DFT results

| Formula | Space group | Case | observed | Functional | Remark | Result |
|---|---|---|---|---|---|---|
| MnIr2Co | I-4m2 | (100) surface, 7.3 Å film | - | mBEEF | doubtful: it includes the strain energy of another functional's geometry | surface energy σ 2.32 J/m2 |
| Pt4Zn3Ga | I4/mmm | - | - | BEEF-vdW | - | electronic DOS in a window of about ±0.2 eV centered on the Fermi energy 0.206 states/eV per atom |
| HfCo2B2 | I4/mmm | - | - | SevenNet-0 (machine-learned potential) | without LO-TO splitting | highest phonon wavenumber at q = 0 (without LO–TO splitting) 627 cm^-1 |
| Mn3ReAu4Ga8 | Fmm2 | - | - | MACE-MPA-0 (machine-learned potential) | - | formation energy -0.09 eV/atom |
| NbCrMo | Imma | - | - | HSE06 | - | formation energy 0.42 eV/atom |
| Cu3PSe4 | Pmn21 | - | band gap 1.35 eV (optical band gap) | HSE06 | - | calculated largest gap near E_F 1.310 eV; calculated electronic gap between occupied and empty levels 1.310 eV |
| (100)-oriented Ra2TeF2 surface | I4/mmm | 4.4 Å film | - | GGA-PBEsol | - | EA 1.69 eV |
| Bi3SbSTe5 | Cm | - | - | HSE06+D3(BJ) | - | calculated largest gap near E_F 0.654 eV; calculated electronic gap between occupied and empty levels 0.654 eV |